We ran r2SCAN meta-GGA on Ti4IrNi3 (space group R-3m) (+1.6% equibiaxial strain in (0001), other strain components zero) and found that its mean NN distance is 2.582 angstrom, its minimum first-shell coordination distance d_min of Ir is 2.678 angstrom and its maximum distance from Ir to its first-shell neighbors is 2.969 angstrom.

We ran revTPSS on Ca2ZrTiO6 (space group P4/mmm) (remark: doubtful) and found that its electron band mass is 0.67 m₀.

When TiFe2Ge (space group Fm-3m) (lattice parameters set to HfFe2Ge values) is calculated with DFT (PBEsol) (remark: doubtful: so small a gap may close between the k-points), the calculated energy gap is 0.0 eV.

We ran HSE06 hybrid DFT on TaFe (space group Pm-3m) (spins up-up-down-down) and found that its net spin moment is 0.0 μB per atom.

We ran TASK on Sr2Cu2MgO2Se2 (space group I4/mmm) (under 4 GPa) and found that its calculated smallest direct gap is 2.725 eV.

When NaNbSe2 (space group P-6m2) is calculated with MACE-MPA-0 (machine-learned potential), the elastic stiffness c44 is 33.81 GPa, the isotropic Poisson ratio (VRH) is 0.255, the polycrystalline longitudinal sound velocity is 4.858 km/s, the transverse acoustic velocity vT in polycrystalline form is 2.786 km/s and the θD^el is 333.9 K.

When Be2Cd3SSe4 (space group I-4m2) (biaxially strained by -3% in the (001) plane) is calculated with mBJ (remark: doubtful), the orientationally averaged effective hole mass (harmonic average) is 0.482 m₀.

When PrMo2Si2C (space group P4/mmm) is calculated with r2SCAN+rVV10, the average volume per atom is 16 A^3/atom. Measurements on PrMo2Si2C (P4/mmm) find a volume of 16.01 Å³/atom (295 K, diffraction).

When langasite-type La3Ga5SnO14 (-3% equibiaxial strain in (0001), other strain components zero) is calculated with r2SCAN meta-GGA, the strain-induced change in total energy is 24.61 meV per atom and the average in-plane stress (tensile positive) is -10.04 GPa.

We ran r2SCAN+D3(BJ) on coronene (C24H12) (under 6 GPa) and found that its average volume per atom is 8 A^3/atom. Measurements on C24H12 (P21/c) at ambient pressure find a volume of 9.85 Å³/atom (diffraction).

When PbNiC2O6 (space group R-3m) (under 5 GPa) is calculated with M05-2X (remark: doubtful: the k-points may have missed a band edge, or a crossing of bands), the calculated energy gap is 7.7 eV.

When Fe2PtPdNi4 (space group P4/mmm) is calculated with SevenNet-0 (machine-learned potential) (remark: without LO-TO splitting), the highest optical phonon frequency at Γ is 209 cm⁻¹.

When Sr2ZrO2S2 (space group I4/mmm) is calculated with HSE06 hybrid DFT, the formation enthalpy is -2.8 eV atom⁻¹.

When Co5In2Ni (space group R3m) is calculated with DFT (PBEsol), the N(E) within ~0.2 eV of EF is 1.075 states/eV per atom, the spin polarization around the Fermi energy is -64.21 % and the maximum local spin moment is 1.862 μ_B.

When SrPt3B (space group P4mm) is calculated with SCAN (remark: doubtful: it includes the strain energy of another functional's geometry), the formation enthalpy is -0.7 eV atom⁻¹.

When CaCuBi (space group P63mc) is calculated with PET-OMat-S (machine-learned potential), the VRH shear modulus G is 28.63 GPa, the E_VRH is 71.29 GPa, the ΔE (vs. P63/mmc phase) is -14.59 meV per atom, the isotropic Poisson ratio (VRH) is 0.245, the polycrystalline longitudinal sound velocity is 3.454 km/s and the transverse acoustic velocity vT in polycrystalline form is 2.008 km/s.

When C6Br6 (space group P21/c) (+1.5% equibiaxial strain in (100), other strain components zero) is calculated with rVV10, the orientationally averaged effective hole mass (harmonic average) is 1.934 m₀.

We ran HISS on cesium manganese bromide (space group P63/mmc) (+2% equibiaxial strain in (0001), other strain components zero) (remark: not the ground state) and found that its orientationally averaged effective hole mass (harmonic average) is 1.041 m₀ and its maximum local spin moment is 4.660 μ_B. Measurements on unstrained CsMnBr3 (CsNiCl3 type, P63/mmc) find an ordered moment of 3.5 μB (for Mn, 4.5 K).

When PbAg2AlSe4 (space group I222) is calculated with DFT (PBEsol), the density is 6.771 g/cm^3, the mean NN distance is 2.535 angstrom, the unit cell dimension a is 6.971 angstrom, the unit cell dimension b is 7.051 angstrom, the unit cell dimension c is 7.642 angstrom and the mean Pb-site bond distance (CN = 8) is 3.218 angstrom.

When cotunnite-type magnesium hydride is calculated with DFT (PBEsol), the θD^el is 711.0 K.

When TaMn2B (space group Cmcm) is calculated with MACE-MPA-0 (machine-learned potential), the formation enthalpy is -0.5 eV atom⁻¹.

We ran WC on PbGe3SSe3 (space group Cm) (-1.5% strain applied along the [010] axis) and found that its calculated smallest direct gap is 0.408 eV.

We ran HSE06 hybrid DFT on cubic sodium niobate (remark: doubtful) and found that its orientationally averaged effective hole mass (harmonic average) is 1.490 m₀.

We ran r2SCAN+rVV10 on C10H14MgN4O8 (space group P-1) (at 2 GPa) and found that its calculated energy gap is 3.4 eV.